Calculated properties

According to LAK, Ti₂Ir₃CuSi₄ (P-4m2) (cell parameters taken from Zr₂Ir₃CuSi₄) has a density of states within about 0.2 eV of the Fermi level of 0.495 states/eV per atom.
At the vdW-DF2 level, CoPd (R-3m) (at 9 GPa) shows a density of states within about 0.2 eV of the Fermi level of 1.036 states/eV per atom, a mean Fermi velocity of 3.685 10⁵ m/s, a spin polarisation near the Fermi level of -75.85 % and a largest spin moment on one atom of 1.824 μB. Experiment gives CoPd (alloy, Fm-3m) at ambient pressure an ordered moment of 2 μB (for Co, neutron diffuse scattering).
At the AM05 level, FeMn₂Ni (P2/m) (cell parameters taken from FePd₂Ni) shows a density of states within about 0.2 eV of the Fermi level of 1.677 states/eV per atom, a mean Fermi velocity of 1.835 10⁵ m/s, a spin polarisation near the Fermi level of -12.80 % and a largest spin moment on one atom of 2.960 μB.
At the DFT (r2SCAN) level, ReFeRhGe (F-43m) shows a density of states within about 0.2 eV of the Fermi level of 0.562 states/eV per atom, a mean Fermi velocity of 3.210 10⁵ m/s, a spin polarisation near the Fermi level of 67.57 % and a largest spin moment on one atom of 2.214 μB.
At the r²SCAN+rVV10 level, Nb2WCo5 (Imm2) shows a density of states within about 0.2 eV of the Fermi level of 1.087 states/eV per atom.
At the DFT-PBEsol level, MgLiP (P4/nmm) shows a density of states within about 0.2 eV of the Fermi level of 0.077 states/eV per atom, a shear modulus (Hill average) of 47.65 GPa, a Young's modulus (Hill average) of 113.1 GPa, an elastic constant C11 of 142.5 GPa, an elastic constant C12 of 14.98 GPa and an elastic constant C13 of 28.29 GPa.
According to OFR2, Co2AuSn4 (R-3m) (at 2.5 GPa) has a density of states within about 0.2 eV of the Fermi level of 0.496 states/eV per atom.
At the DFT-PBEsol level, FeCo₃Pd₃ (Imm2) shows a density of states within about 0.2 eV of the Fermi level of 0.844 states/eV per atom, a spin polarisation near the Fermi level of -68.31 % and a largest spin moment on one atom of 2.806 μB.
At the SG4 level, InYSe₂ (C2/c) (cell parameters taken from InBiSe₂) shows a density of states within about 0.2 eV of the Fermi level of 0.357 states/eV per atom.
According to DFT (r2SCAN), Ta₃PdNi₂ (P4/mmm) (remark: doubtful) has a density of states within about 0.2 eV of the Fermi level of 0.934 states/eV per atom.
At the LAK level, β-Cr2N (P-31m) shows a density of states within about 0.2 eV of the Fermi level of 0.985 states/eV per atom.
At the DFT (r2SCAN) level, MnFeSi₂ (Fm-3m) shows a density of states within about 0.2 eV of the Fermi level of 0.736 states/eV per atom and a mean Fermi velocity of 3.390 10⁵ m/s.